First-principles data

Hf3Rh2In3 (P-62m) / PBEsol with spin–orbit coupling / plasma frequency along the a axis 2.5 eV / c-axis plasma frequency 5.0 eV
BaSrHfS4 (I4mm) / r2SCAN+rVV10 / computed E_g^dir 1.25 eV / computed band-gap energy (incl. SOC) 1.00 eV
Cs2GeSe4 (C2/m), holes / r2SCAN with spin–orbit coupling / Seebeck coefficient α for a doping density of 1e+18/cm³ at 900 K 668 uV/K / Seebeck coefficient α for a doping density of 1e+19/cm³ at 900 K 470 uV/K / Seebeck coefficient α for a doping density of 1e+20/cm³ at 900 K 272 uV/K / Seebeck coefficient α for a doping density of 1e+21/cm³ at 900 K 80 uV/K
Cu2InAlSe4 (I-4) / DFT-r2SCAN / optical permittivity ε_opt 8.57 / ε_ion 2.44 / refractive index (RI) 2.93 / birefringence 0.016 / reflectivity below the band gap 0.241 / optical polarizability 31.5 Å³ per formula unit
Ce3MnGaS7 (P63), at 600 K / DFT-r2SCAN / a-axis phonon thermal conductivity κ_ph 0.89 W m-1 K-1 / κ_ph ∥ b 0.89 W m-1 K-1 / c-axis lattice thermal conductivity 1.2 W m-1 K-1
AlPSe4 (I222), T = 600 K / r2SCAN+rVV10 / frequency ω at which the normalized cumulative κ_L of 100 nm grains reaches 50% 82 cm-1 / frequency ω at which the normalized cumulative κ_L of 100 nm grains reaches 90% 188 cm-1
SrZn(SO4)2 (R-3) / DFT-r2SCAN / wavenumber ν̃ of the most intense IR line 1104 cm-1 / integrated intensity of the strongest infrared absorption band 3529 km/mol / total infrared intensity 6893 km/mol / ω_LO,max 1207 cm-1
CdC4N2H4Cl2 (C2/m), electrons / r2SCAN with spin–orbit coupling / Seebeck coefficient α for a doping density of 1e+18/cm³ at 900 K -715 uV/K / Seebeck coefficient α for a doping density of 1e+19/cm³ at 900 K -516 uV/K / Seebeck coefficient α for a doping density of 1e+20/cm³ at 900 K -319 uV/K / Seebeck coefficient α for a doping density of 1e+21/cm³ at 900 K -132 uV/K
AgSnF5 (C2/c) / DFT-r2SCAN / computed E_g^dir 1.84 eV / computed band-gap energy (incl. SOC) 1.76 eV
diaboleite (Pb2Cu(OH)4Cl2) / r2SCAN+rVV10 / largest phonon frequency in the Brillouin zone 3658 cm-1 / highest LO phonon frequency at Γ 3658 cm-1 / mean vibrational frequency 668 cm-1 / Debye temperature from the first moment of the phonon density of states 1282 K / maximum phonon gap width Δω_max 2710 cm-1 / zero-point energy 124.3 meV/atom
Cu2CdSiTe2S2 (C2) / HSE06 with spin–orbit coupling / undoped Seebeck coefficient at 900 K -474 uV/K
DyZn12 (I4/mmm) / DFT-r2SCAN / phonon energy at 50% accumulation of the 77 K electrical resistivity 10 meV
HfTiS6 (Pm) / DFT-HSE06 / optical permittivity ε_opt 7.48 / refractive index (RI) 2.73 / birefringence 0.665 / reflectivity below the band gap 0.216 / optical polarizability 25.5 Å³ per formula unit
C2H3O3PPb (R-3) / r2SCAN+rVV10 / average Pb vibrational frequency ω_av 81 cm-1 / average H vibrational frequency ω_av 1584 cm-1 / average C vibrational frequency ω_av 727 cm-1 / average P vibrational frequency ω_av 604 cm-1 / average O vibrational frequency ω_av 466 cm-1
SrTa2N4 (Cmcm) / r2SCAN with spin–orbit coupling (remark: The undoped crystal's own electrons and holes change the coefficient by 10 μV/K or more up to 10¹⁸ per cm³ at 600 K and up to 10¹⁹ at 900 K, and the second set's often at heavier doping and lower temperature too. Those values, of which some even have their sign reversed, hang on the gap, and on giving electrons and holes the same relaxation time. r2SCAN usually makes a gap too narrow. HSE06 gives these bands a gap of 1.15 eV) / intrinsic carrier concentration n_i at T = 300 K 1.4e+14 cm⁻³ / intrinsic carrier concentration n_i at T = 600 K 2.4e+17 cm⁻³ / intrinsic carrier concentration n_i at T = 900 K 3.7e+18 cm⁻³
strontium nickel molybdate (I4/m), T = 600 K / r2SCAN+U / phononic part of the thermal conductivity 1.6 W m-1 K-1 / isotope-pure lattice thermal conductivity (LTC) 1.6 W m-1 K-1 / phonon thermal conductivity κ_ph in grains of size 100 nm 1.5 W m-1 K-1 / lattice thermal diffusivity 0.50 mm²/s / isochoric volumetric heat capacity 3.18 MJ/(m³ K) / anharmonic linewidth/frequency (heat-capacity-weighted, %) 8.0
copper magnesium tin selenide (P-42m) / DFT-r2SCAN / average on-site harmonic force constant for copper 59 N/m / average on-site harmonic force constant for magnesium 97 N/m / average on-site harmonic force constant for tin 165 N/m / average on-site harmonic force constant for selenium 122 N/m
AgMg2InTe4 (I-42m) / r2SCAN+rVV10 and r2SCAN / longitudinal e_max 0.13 C m⁻² / maximum longitudinal piezoelectric coefficient d_33* 3.6 pC/N / largest shear piezoelectric strain coefficient 6.6 pC/N / hydrostatic charge coefficient d_h (absolute value) 0.0 pC/N / maximum longitudinal piezoelectric voltage coefficient g_33* 44.9 mV m/N / max. thickness-mode k² 0.3 %
Nb8In (I4/mmm) / DFT-r2SCAN / dimensionless electron–phonon coupling (EPC) strength λ 1.00 / proportion of the total e-ph coupling strength λ carried by the three lowest-lying branches 26 % / superconducting critical temperature T_c 9.1 K / superconducting critical temperature T_c (anisotropic calculation) 9.7 K / McMillan superconducting critical temperature 9.3 K / T_c^AD 9.8 K
Sm4Si2O7S3 (I4_1/amd) / DFT-r2SCAN / specific heat at constant volume at 298 K 0.351 J g⁻¹ K⁻¹
Al2CS (I-42d), T = 600 K / DFT-r2SCAN / Λ_median of heat-carrying phonons 54 nm / median phonon group velocity (heat-carrying modes) 4.4 km/s / τ_median of heat-conducting phonons 11 ps
layered perovskite Na2La2Ti3O10, holes / r2SCAN with spin–orbit coupling / Seebeck coefficient α for a doping density of 1e+18/cm³ at 600 K 832 uV/K / Seebeck coefficient α for a doping density of 1e+19/cm³ at 600 K 633 uV/K / Seebeck coefficient α for a doping density of 1e+20/cm³ at 600 K 435 uV/K / Seebeck coefficient α for a doping density of 1e+21/cm³ at 600 K 236 uV/K
cobalt zirconium hexafluoride (R-3m) / DFT-HSE06 / optical permittivity ε_opt 2.06 / refractive index (RI) 1.44 / birefringence 0.004 / reflectivity below the band gap 0.032 / optical polarizability 8.24 Å³ per formula unit
FeIr4 (I4/m) / DFT-PBEsol / room-temperature resistivity 28.0 μΩ-cm; vs observed: FeIr4 (alloy, Fm-3m): resistivity 21.2 μΩ cm (295 K, dc four-probe)